Compound; Symmetry; Case; measured; Method; Remark; Magnetic moment [μB per atom]
Hg₂Mn₃O₈; No. 12; -; -; PBE0; -; 0.69
Fe4CoPt3; I4/mmm; +2.4% biaxial strain in the (001) plane, other dimensions held; -; DFT (LDA); -; 1.74
Eu2HgCd; Fm-3m; -; -; DFT-PBEsol; -; 3.53
La3CrSnO8; Cmcm; -; -; PBE+U; -; 0.08
L12 PdNi₃; -; -; Ni0.75Pd0.25 (alloy, Fm-3m): saturation moment per atom = 0.59 μB; LAK; -; 0.73
NaCoCl₃; No. 63; +0.8% biaxial strain in the (001) plane; -; DFT-PBE; doubtful: the cell isn't fully relaxed; 0.60
Mg₂Cr₃CoO₈; No. 12; -; -; DFT-r2SCAN; -; 0.21
Cd₃Mn₂Te₅; No. 166; +2.25% uniaxial strain along [11-20]; -; DFT-PBEsol; not the ground state; 0.90
grattarolaite (Fe3PO7); R3m; -0.75% biaxial strain in the (0001) plane; -; DFT-PBE; not the ground state; 1.36
Mn₂Co₄SnSb; No. 166; -; Co2MnSn0.5Sb0.5 (alloy, Fm-3m): saturation moment per atom = 1.315 μB (5 K, SQUID); DFT (LDA); -; 1.35
LiLa₂FeO₆; No. 148; -; -; DFT-PBEsol; -; 0.30
ScTaFe₂; No. 225; on the lattice of TiTaFe2; -; DFT-PBE; -; 0.00
Gd₂AuBi₄; No. 115; -; -; DFT-PBEsol; -; 1.97
Zr₄Cr₃N₇; No. 12; -; -; HSE03; -; 0.57
CoNi₅O₆; No. 164; -; -; DFT-PBEsol; -; 0.08
Cr₃CoS₄Br₄; -; atomically thin sheet, +2.4% uniaxial strain along a shortest lattice vector, other dimensions held; -; DFT-PBE; -; 0.75
Sr₂CoMnO₅; No. 123; -; -; DFT-PBE; -; 0.63
VNbO₄; No. 65; -; -; DFT-r2SCAN; -; 0.32
CaTiCo₁₀; No. 191; -4.5% biaxial strain in the (0001) plane, other dimensions held; -; DFT-PBE; doubtful; 1.08
FeCo2Ni3; P2/m; +1% biaxial strain in the (001) plane; -; DFT (LDA); -; 1.25
Nd₂Ru₃Fe₃Si₄; No. 10; -; -; DFT-PBEsol; -; 0.78
rock-salt ErSb; Fm-3m; +2% biaxial strain in the (111) plane, other dimensions held; -; DFT-PBE; -; 1.34
FeCo₆; No. 166; +1.5% biaxial strain in the (0001) plane, other dimensions held; -; DFT-PBEsol; -; 1.75
LiLaCrO4; P4/nmm; -; -; DFT-r2SCAN; -; 0.00
Cu₂MnBr₆; -; atomically thin sheet, +0.75% biaxial strain in its plane; -; DFT-PBE; -; 0.33
tavorite VPO₄F; -; -; -; PBE+U; -; 0.14
CdMnZnS₃; No. 44; -; -; SCAN; -; 0.00
CuRh₂O₄; No. 227; +0.75% uniaxial strain along [110]; -; AM05; -; 0.07
Mn₂HfTiO₆; No. 146; -1% biaxial strain in the (0001) plane; -; DFT-PBEsol; -; 0.00
VMo₄Si₃; No. 140; -; -; DFT-PBE; -; 0.00
BaMoP2O8; C2/m; +2% uniaxial strain along [001]; -; DFT-PBEsol; -; 0.17
MnFe₃Ge₈; No. 21; -; -; DFT-r2SCAN; -; 0.47